First-principles data

We ran GGA-PBEsol on PbWF6 (space group R-3) (remark: doubtful) and found that its a-axis lattice constant is 5.515 angstrom and its length of lattice vector c is 16.24 angstrom.
When Ca1 Mg1 O2 (space group R-3m) is calculated with r²SCAN, the a-axis lattice constant is 3.187 angstrom, the length of lattice vector c is 15.67 angstrom, the crystallographic density D_x is 3.484 g/cm³, the ⟨d_NN⟩ is 2.222 angstrom, the smallest first-neighbour distance of oxygen is 2.185 angstrom and the longest O–X distance (X = first-shell neighbor) is 2.332 angstrom.
We ran HSE06+D3 on ε-InSe (space group P-6m2) (+0.8% uniaxial strain along [0001]) and found that its a-axis lattice constant is 4.027 angstrom, its length of lattice vector c is 17.25 angstrom, its crystallographic density D_x is 5.314 g/cm³, its ⟨d_NN⟩ is 2.640 angstrom, its smallest first-neighbour distance of selenium is 2.640 angstrom and its longest Se–X distance (X = first-shell neighbor) is 2.640 angstrom. When unstrained InSe (P-6m2) is measured, a = 4.005, c = 16.64 Å (X-ray diffraction). When unstrained InSe (phase not stated) is measured, the density is 5.55 g/cm³.
When Al2 Fe7 (space group P-3m1) (at 9 GPa) is calculated with r²SCAN, the a-axis lattice constant is 4.027 angstrom, the length of lattice vector c is 7.338 angstrom, the crystallographic density D_x is 7.170 g/cm³, the ⟨d_NN⟩ is 2.407 angstrom, the smallest first-neighbour distance of iron is 2.359 angstrom and the longest Fe–X distance (X = first-shell neighbor) is 2.867 angstrom.
When SrO2 (space group Cmcm) (-1% biaxial strain in the (001) plane) is calculated with r²SCAN (remark: doubtful: two programs disagree under PBEsol), the a-axis lattice constant is 5.125 angstrom and the b-axis length is 8.155 angstrom.
We ran r²SCAN on AgCu2PS4 (space group Pmn21) (+0.8% uniaxial strain along [010]) and found that its a-axis lattice constant is 7.606 angstrom, its b-axis length is 6.317 angstrom, its length of lattice vector c is 6.168 angstrom, its crystallographic density D_x is 4.417 g/cm³, its ⟨d_NN⟩ is 2.184 angstrom and its smallest first-neighbour distance of copper is 2.282 angstrom. When AgCu2PS4 (Pmn21) is measured, a = 7.632, b = 6.292, c = 6.176 Å (single crystal, 293 K, single-crystal X-ray diffraction, on the paper's own axes).
When cubic antiperovskite Ca₃GeO (space group Pm-3m) (at 8 GPa) is calculated with r²SCAN, the a-axis lattice constant is 4.550 angstrom, the crystallographic density D_x is 3.682 g/cm³, the ⟨d_NN⟩ is 2.463 angstrom, the smallest first-neighbour distance of oxygen is 2.275 angstrom, the longest O–X distance (X = first-shell neighbor) is 2.275 angstrom and the relative volume variation is -9.526 %. Experiment gives Ca3GeO (Pm-3m) at ambient pressure a = 4.728 Å (diffraction).
We ran HSE on Ba2CdB2O6 (space group C2/m) and found that its a-axis lattice constant is 9.694 angstrom, its b-axis length is 5.353 angstrom, its length of lattice vector c is 6.626 angstrom, its crystallographic density D_x is 5.548 g/cm³, its ⟨d_NN⟩ is 1.709 angstrom and its conventional-cell β is 118.5 °. Measurements on it find a = 9.63 Å (on the paper's own axes).
We ran r²SCAN on Au3 Ca1 Y2 (space group P4/mmm) and found that its a-axis lattice constant is 3.593 angstrom, its length of lattice vector c is 10.83 angstrom, its crystallographic density D_x is 9.605 g/cm³ and its ⟨d_NN⟩ is 3.070 angstrom.
When Pd3 S2 Sn2 (space group R-3m) is calculated with r²SCAN, the a-axis lattice constant is 5.938 angstrom, the length of lattice vector c is 13.38 angstrom, the crystallographic density D_x is 7.569 g/cm³ and the ⟨d_NN⟩ is 2.487 angstrom.
When Cd1 In2 O6 Sn1 (space group R-3) is calculated with r²SCAN, the a-axis lattice constant is 5.598 angstrom, the length of lattice vector c is 14.79 angstrom, the crystallographic density D_x is 6.908 g/cm³ and the ⟨d_NN⟩ is 2.102 angstrom.
When Fe1 Ni1 Pt2 (space group P4/mmm) (-0.75% [001] uniaxial strain) is calculated with r²SCAN, the a-axis lattice constant is 3.865 angstrom, the length of lattice vector c is 3.613 angstrom, the crystallographic density D_x is 15.53 g/cm³, the ⟨d_NN⟩ is 2.645 angstrom, the smallest first-neighbour distance of nickel is 2.645 angstrom and the longest Ni–X distance (X = first-shell neighbor) is 2.733 angstrom. Measurements on unstrained Fe1 Ni1 Pt2 (ferronickelplatinum, P4/mmm) find a = 3.871, c = 3.635 Å and a density of 15.39 g/cm³ (calculated from X-ray cell).
We ran GGA-PBEsol on Ag1 Cu2 Pt1 (space group Fm-3m) and found that its a-axis lattice constant is 6.006 angstrom, its crystallographic density D_x is 13.19 g/cm³ and its ⟨d_NN⟩ is 2.601 angstrom.
When Hg3 Te5 Zn2 (space group I-4m2) (-1.2% [001] uniaxial strain) is calculated with r²SCAN, the a-axis lattice constant is 4.531 angstrom, the length of lattice vector c is 31.66 angstrom, the crystallographic density D_x is 7.004 g/cm³, the ⟨d_NN⟩ is 2.734 angstrom, the smallest first-neighbour distance of tellurium is 2.673 angstrom and the longest Te–X distance (X = first-shell neighbor) is 2.830 angstrom.
When zinc-blende cadmium(II) sulfide (space group F-43m) is calculated with r²SCAN, the a-axis lattice constant is 5.883 angstrom, the crystallographic density D_x is 4.712 g/cm³, the ⟨d_NN⟩ is 2.548 angstrom and the average bond length from Cd to its 4 closest atoms is 2.548 angstrom. Experimentally, it has a = 5.82 Å (zincblende, synthetic) and a density of 4.82 g/cm³ (cubic).
When Lu2 Mg1 O6 Ti1 (space group R-3) is calculated with r²SCAN, the a-axis lattice constant is 5.437 angstrom, the length of lattice vector c is 13.37 angstrom, the crystallographic density D_x is 7.538 g/cm³ and the ⟨d_NN⟩ is 2.008 angstrom.